First-principles data

We ran PBE+U on hexagonal InCr2Mn3O9 (indium chromium manganese oxide) in #185 and found that its formation energy is -2.05 eV/atom.

We ran PBE on orthorhombic NbZr2O6 (niobium zirconium oxide) in #71 (-2.4% (001) biaxial strain) and found that its N(E) within ~0.2 eV of EF is 0.591 states/eV per atom, its strain-induced change in total energy is 15.93 meV/atom and its mean in-plane stress (negative in compression) is -10.06 GPa.

We ran MACE-MPA-0 (machine-learned potential) on tetragonal Pb2SSe in #123 (ε_[001] = -2%, uniaxial) and found that its mean atomic volume is 28.4 Å^3/atom.

When tetragonal PbO is calculated with HSE06, the calculated smallest direct gap is 3.227 eV. In experiments on it, the smallest direct gap is 2.84 eV (300 K, optical absorption).

We ran r²SCAN+rVV10 on trigonal Ge2SbInTe5 in #156 and found that its mean atomic volume is 29.5 Å^3/atom.

We ran LDA on In4Te2SeS in P3m1 (remark: doubtful) and found that its elastic stiffness coefficient c44 is 10.17 GPa and its ν (Hill average) is 0.292.

We ran r²SCAN+D3(BJ) on orthorhombic AlB3N4 in #44 (at a pressure of 6 GPa) (remark: doubtful) and found that its conduction-band effective mass is 0.82 m0.

When 2H-CuGaO2 is calculated with r2SCAN, the bulk modulus is 175 GPa. As measured, CuGaO2 (delafossite, R-3m) has a bulk modulus of 202 GPa (powder).

We ran PBE on tetragonal GaScN2 (gallium scandium nitride) in #115 (cell parameters taken from GaAlN2) and found that its average nearest-neighbor distance is 1.915 Å and its average distance from the Sc site to its 4 nearest neighbors is 1.987 Å.

When hexagonal In2GaAlO6 (indium gallium aluminum oxide) in #187 (-2% (11-20) biaxial strain) is calculated with PBEsol, the static εr is 11.1.

When fcc Ni is calculated with PBE, the mean atomic volume is 10.9 Å^3/atom. Experiment gives it a volume of 10.94 Å³/atom (293 K, diffraction).

We ran RPBE on a two-dimensional structure of Sc2P2SeS3Te2 and found that its calculated bandgap is 0.96 eV.

When tetragonal NbRh intermetallic in #123 is calculated with PBE, the calculated bandgap is 0.00 eV. When it is measured, the band gap is 0 eV (L1_0, a metal, no gap).

When Sb2Al2P3As in Amm2 (on the lattice of Ga2Al2P3As) is calculated with revPBE+D3(BJ), the N(E) within ~0.2 eV of EF is 0.364 states/eV per atom.

We ran SevenNet-0 (machine-learned potential) on monoclinic Mg2GeSiO6 in #9 (-2.4% (010) biaxial strain) and found that its strain-induced change in total energy is 8.335 meV/atom and its mean in-plane stress (negative in compression) is -5.196 GPa.

When orthorhombic BAlNSb in #25 is calculated with PET-MAD-S 1.6 (machine-learned potential), the formation energy is 0.00 eV/atom.

When rhombohedral MgGeN2 in #160 is calculated with LDA, the conduction-band effective mass is 0.14 m0.

When monoclinic CrPtS4 (chromium platinum sulfide) in #10 (+2% (100) biaxial strain) is calculated with vdW-DF-cx, the N(E) within ~0.2 eV of EF is 0.428 states/eV per atom, the near-EF spin polarization is 34.39 % and the largest atomic spin magnetic moment is 2.774 μB.

When rhombohedral GaPbTe (gallium lead telluride) in #166 is calculated with LDA, the N(E) within ~0.2 eV of EF is 0.537 states/eV per atom.

When K2AuGaH6 in Fm-3m (at 3 GPa) is calculated with rSCAN, the N(E) within ~0.2 eV of EF is 0.114 states/eV per atom.

When orthorhombic RuNiCuAl3 intermetallic in #63 is calculated with PBEsol, the formation energy is -0.35 eV/atom.

When cubic Rb2KAlF6 (rubidium potassium aluminum fluoride) in #225 is calculated with SevenNet-l3i5+D3(BJ) (machine-learned potential), the formation energy is -3.30 eV/atom.

When orthorhombic TaNbW2Si8 (tantalum niobium tungsten silicide) in #35 (Cmm2 ordered phase, 50% dissimilar pairs) is calculated with PBE, the N(E) within ~0.4 eV of EF is 0.246 states/eV per atom.

When monoclinic Pt2SSe3 in #11 is calculated with LDA, the N(E) within ~0.4 eV of EF is 0.235 states/eV per atom.